DFT results

r²SCAN predicts that the 197Au nuclear gamma resonance (NGR) spectrum of Au₂Pt₄Pd in Cmmm has an Au quadrupole splitting of 0.28 mm/s, a principal EFG component Vzz at the Au site of 2.60 ×10²¹ V/m² and an asymmetry parameter of the electric field gradient at Au of 0.42. r²SCAN predicts that AuGeAs in C2 has a r.m.s. amplitude of vibration of gold parallel to the a axis at 298 K of 0.091 Å, a u_rms(Au) along b at 298 K of 0.074 Å, a u_rms of Au along c at 298 K of 0.073 Å, a r.m.s. amplitude of vibration of germanium parallel to the a axis at 298 K of 0.094 Å, a u_rms(Ge) along b at 298 K of 0.077 Å and a u_rms of Ge along c at 298 K of 0.074 Å. r²SCAN + spin-orbit coupling predicts that AlCoFeSi in F-43m has an orbital magnetic moment of iron with spins along c of 0.007 Bohr magnetons, an orbital magnetic moment of cobalt with spins along c of 0.009 Bohr magnetons, a Fe orbital magnetic moment (spin quantization axis along a) of 0.013 Bohr magnetons and a Co orbital magnetic moment (spin quantization axis along a) of 0.011 Bohr magnetons. HSE06 + spin-orbit coupling predicts that p-type conduction in Bi₄SiSe₇ in P-3m1 has a maximum S²σ/τ at 300 K of 16 ×10¹⁰ W/(m K² s), a maximum S²σ/τ at 600 K of 26 ×10¹⁰ W/(m K² s) and a maximum S²σ/τ at 900 K of 26 ×10¹⁰ W/(m K² s). r²SCAN+rVV10 predicts that silver(II) hexafluoroantimonate (AgSb₂F₁₂) in P-1 has a r.m.s. amplitude of vibration of silver parallel to the a axis at 298 K of 0.124 Å, a u_rms(Ag) along b at 298 K of 0.114 Å, a u_rms of Ag along c at 298 K of 0.129 Å, a r.m.s. amplitude of vibration of antimony parallel to the a axis at 298 K of 0.124 Å, a u_rms(Sb) along b at 298 K of 0.114 Å and a u_rms of Sb along c at 298 K of 0.111 Å. r²SCAN predicts that InCo₆Sc₁₂ in Im-3 has a mean spins by Hirshfeld partitioning (Co) of 0.70 μB. r²SCAN with HSE06 band edges predicts that Cr on Zn's site in wurtzite ZnO in P63mc (in the growth that favours it most) (remark: further charges may be stable) has an energy of formation for net charge +2 with the electron chemical potential at the VBM of -2.51 eV and an energy of formation for net charge +1 with the electron chemical potential at the VBM of -0.73 eV. evGW0 gives chalcopyrite silver gallium disulfide (using the r²SCAN-relaxed structure) a calculated smallest valence-to-conduction band separation at the same k-point of 2.77 eV. When it is measured, the band gap is 2.64 eV (optical absorption edge). r²SCAN gives Zn₆AuCo in P-1 an E_hull of 78 meV per atom, an atomization energy per atom of 2.17 eV/atom, a DOS at EF of 0.22 per eV per atom, an unrenormalized Sommerfeld coefficient γ0 of 4.16 mJ/(mol K²), a density ρ of 9.48 g/cm³ and a ΔEf with SOC of -0.052 eV/atom. r²SCAN+rVV10 predicts that IrCs₂BrCl₅ in I4mm has an average net Bader charge per Cs atom of 0.87 e, an average net Bader charge per Ir atom of 1.19 e, an average net Bader charge per Br atom of -0.39 e and an average net Bader charge per Cl atom of -0.51 e. HSE predicts that an interstitial H atom in La₁₀Se₁₉ in P4₂/n has a transition level ε(+1/-1) measured from the VBM of 0.82 eV and a transition level ε(+1/-1) measured down from the CBM of 0.23 eV. r²SCAN gives Ba6Ag2O in Pc an atomic volume of 40 A^3/atom. r²SCAN gives Mg2(PO4)Cl in Pna21 a switching energy barrier ΔE (upper limit) of 93.7 meV per atom, a potential-well depth of the polar phase (upper limit) of 75.2 meV per atom and a total-energy difference E(nonpolar reference) − E(polar) of 75.2 meV per atom. r²SCAN + spin-orbit coupling predicts that Sc4MnZn3 in P4/mmm has an anisotropy constant K of -0.063 MJ/m³ and a MAE of -0.059 meV per magnetic atom. r²SCAN predicts that Ga₄Au₃IrSr₂ in P-4m2 has a magnitude of the Ir quadrupole coupling constant of 86.0 MHz and a highest nuclear quadrupole resonance frequency of iridium of 43.0 MHz. r²SCAN + spin-orbit coupling predicts that molybdenum sulfoselenide (MoSeS) in P-6m2 (remark: The undoped crystal's own electrons and holes change the coefficient by 10 μV/K or more up to 10¹⁸ per cm³ at 600 K and up to 10¹⁹ at 900 K, and the second set's often at heavier doping and lower temperature too. Those values hang on the gap, and on giving electrons and holes the same relaxation time. r2SCAN usually makes a gap too narrow. HSE06 gives these bands a gap of 0.97 eV) has an intrinsic thermopower at 300 K with a scattering rate proportional to the density of states of 281 μV/K and an intrinsic thermopower at 600 K with a scattering rate proportional to the density of states of -34 μV/K.